Computed values

* SnO (P212121, no. 19), F substitutional on O (F_O) (site 2 of 2), 1/16 substitution: DFT-PBEsol lattice constant a 4.861 Å, lattice constant b 5.414 Å, lattice constant c 11.51 Å, mean distance from the doped site to its 3 nearest neighbours 2.345 Å, change in volume per atom -0.538 %
* AgAu4 (I4/m, no. 87), Zn substitutional on Ag (Zn_Ag), Zn doping level: 16.7%: DFT-r2SCAN lattice constant a 6.467 Å, lattice constant c 4.157 Å, mean distance from the doped site to its 12 nearest neighbours 2.871 Å, change in volume per atom -0.536 %
* ZrYHCl (R3m, no. 160), Bi substitutional on Y (Bi_Y), 1/7 substitution: DFT-r2SCAN lattice constant a 3.492 Å, lattice constant c 22.55 Å, mean distance from the doped site to its 3 nearest neighbours 3.046 Å, change in volume per atom -0.810 %
* 4H-Ge (P63/mmc), Cd substituting for Ge (site 2 of 2), 1 in 72: DFT-r2SCAN lattice constant a 4.007 Å, lattice constant c 13.19 Å, mean distance from the doped site to its 4 nearest neighbours 2.550 Å, change in volume per atom 0.572 %
* Sr4PSe2 (Cmcm, no. 63): DFT-r2SCAN lattice constant a 4.344 Å, lattice constant b 14.37 Å, lattice constant c 14.69 Å
* AgRuSc2C (P4/mmm, no. 123), N substitutional on C (N_C), 1/6 substitution: DFT-r2SCAN lattice constant a 4.564 Å, lattice constant c 3.868 Å, mean distance from the doped site to its 2 nearest neighbours 1.979 Å, change in volume per atom -0.650 %
* TiMo8 (C2/m): DFT-r2SCAN lattice constant a 12.97 Å, lattice constant b 4.453 Å, lattice constant c 5.230 Å, density 9.636 g/cm³, mean distance to the nearest neighbour 2.711 Å, β of the conventional cell 111.5 °
* In2Pd4LaMg (R-3m, no. 166): DFT-r2SCAN lattice constant a 4.551 Å, lattice constant c 26.16 Å
* AlSrGeH (P3m1, no. 156), Hg substitutional on Al (Hg_Al), 1/18 substitution: DFT-r2SCAN lattice constant a 4.249 Å, lattice constant c 4.995 Å, mean distance from the doped site to its nearest neighbour 2.095 Å, change in volume per atom 0.633 %
* Ga2Cu2Se3Te (C2, no. 5), Hg substitutional on Ga (Hg_Ga), Hg doping level: 12.5%: DFT-r2SCAN lattice constant a 12.78 Å, lattice constant b 5.713 Å, lattice constant c 5.721 Å, mean distance from the doped site to its 4 nearest neighbours 2.670 Å, change in volume per atom 1.294 %
* SnI2O6F2 (P21): r2SCAN+D3(BJ) lattice constant a 5.435 Å, lattice constant b 9.927 Å, lattice constant c 6.179 Å [lab value: a = 5.436, b = 9.91, c = 6.281 Å (293 K, X-ray diffraction, on the paper's own axes)]
* Bi2SnBa2 (P4/mbm, no. 127): DFT-r2SCAN lattice constant a 8.567 Å, lattice constant c 5.222 Å
* AlAg2Ca5 (Fmmm, no. 69), Sn substitutional on Al (Sn_Al), 1/4 substitution: DFT-r2SCAN lattice constant a 11.35 Å, lattice constant b 11.37 Å, lattice constant c 14.83 Å, mean distance from the doped site to its 10 nearest neighbours 3.437 Å, change in volume per atom 0.179 %
* Zr4Ta2C5 (C2/m), S substituting for C (site 2 of 3), 1 in 15: DFT-r2SCAN lattice constant a 5.767 Å, lattice constant b 9.809 Å, lattice constant c 5.721 Å, mean distance from the doped site to its 6 nearest neighbours 2.464 Å, change in volume per atom 2.193 %
* AlIn3As4 (R3m, no. 160): DFT-r2SCAN lattice constant a 4.242 Å, lattice constant c 83.20 Å
* SnZr4S8 (R-3m, no. 166): DFT-r2SCAN lattice constant a 7.281 Å, lattice constant c 20.55 Å
* Y8CuTe4Se3 (R-3m), Br substituting for Se, 1 in 6: DFT-r2SCAN lattice constant a 8.422 Å, lattice constant c 21.04 Å, mean distance from the doped site to its 6 nearest neighbours 3.029 Å, change in volume per atom 0.531 %
* Ti2GaN (P63/mmc), C substituting for N, 12.5% C: DFT-r2SCAN lattice constant a 3.006 Å, lattice constant c 13.26 Å, mean distance from the doped site to its 6 nearest neighbours 2.090 Å, change in volume per atom 0.690 %
* Al3In3PAs5 (Pm, no. 6), Zn substitutional on Al (Zn_Al) (next to 3 As and 1 P), 1/6 substitution: DFT-r2SCAN lattice constant a 7.174 Å, lattice constant b 4.093 Å, lattice constant c 10.22 Å, mean distance from the doped site to its 4 nearest neighbours 2.474 Å, change in volume per atom -0.359 %
* CdSe (Fm-3m, no. 225), Li substitutional on Cd (Li_Cd), Li doping level: 25%: DFT-r2SCAN lattice constant a 5.621 Å, mean distance from the doped site to its 6 nearest neighbours 2.810 Å, change in volume per atom -3.904 %
* Fe2P-type Pd2Si, Re substitutional on Si (Re_Si) (site 2 of 2), Re doping level: 16.7%: DFT-r2SCAN lattice constant a 6.677 Å, lattice constant c 3.379 Å, mean distance from the doped site to its 9 nearest neighbours 2.680 Å, change in volume per atom 2.761 %
* AmSb (R-3m, no. 166), Ga substitutional on Sb (Ga_Sb), 1/14 substitution: DFT-PBEsol lattice constant a 4.396 Å, lattice constant c 10.73 Å, mean distance from the doped site to its 6 nearest neighbours 3.111 Å, change in volume per atom -0.448 %
* La3GdO (Cmmm, no. 65), Sc substitutional on Gd (Sc_Gd), 1/6 substitution: DFT-PBEsol lattice constant a 7.177 Å, lattice constant b 7.186 Å, lattice constant c 5.069 Å, mean distance from the doped site to its 12 nearest neighbours 3.572 Å, change in volume per atom -0.458 %
* Ga2Co3Y (P6/mmm, no. 191), Ti substitutional on Y (Ti_Y) (6-fold site), 1/6 substitution: DFT-r2SCAN (remark: doubtful) lattice constant a 8.704 Å, lattice constant c 4.028 Å, mean distance from the doped site to its 6 nearest neighbours 2.612 Å, change in volume per atom -1.001 %
* inverse Heusler Mn2CoSi (F-43m): DFT-r2SCAN (remark: doubtful) lattice constant a 5.641 Å, density 7.285 g/cm³, mean distance to the nearest neighbour 2.443 Å, mean distance from Si to its 8 nearest neighbours 2.443 Å
* Al4CuIrSc2 (Pm, no. 6): DFT-r2SCAN lattice constant a 4.085 Å, lattice constant b 6.761 Å, lattice constant c 5.257 Å, density 5.630 g/cm³, mean distance to the nearest neighbour 2.555 Å, mean distance from Cu to its 9 nearest neighbours 2.628 Å
* Al3Ga2InN6 (P31m, no. 157): DFT-r2SCAN lattice constant a 5.545 Å, lattice constant c 5.188 Å
* Ba4NaB3N6 (Im-3m, no. 229), O substitutional on N (O_N), 1/12 substitution: DFT-r2SCAN lattice constant a 7.919 Å, mean distance from the doped site to its nearest neighbour 1.311 Å, change in volume per atom 0.222 %
* 15R-SiC, Ag substitutional on Si (Ag_Si) (site 2 of 5), 1/20 substitution: DFT-r2SCAN lattice constant a 3.092 Å, lattice constant c 38.20 Å, mean distance from the doped site to its 4 nearest neighbours 2.142 Å, change in volume per atom 2.054 %
* MoTaSe3Te, Cr substitutional on Mo (Cr_Mo) (next to 3 Se and 3 Te) in a sheet, 1/6 substitution: DFT-r2SCAN lattice constant a 3.455 Å, lattice constant b 11.91 Å, height between the outermost atoms 3.868 Å, mean distance from the doped site to its 6 nearest neighbours 2.614 Å, change in area per atom 0.258 %
* NbIn (I4/mmm): DFT-r2SCAN lattice constant a 9.967 Å, lattice constant c 3.431 Å
* Pd8Au2Te (C2/m): DFT-r2SCAN lattice constant a 14.28 Å, lattice constant b 4.118 Å, lattice constant c 6.124 Å, density 13.02 g/cm³, mean distance to the nearest neighbour 2.757 Å, β of the conventional cell 103.4 °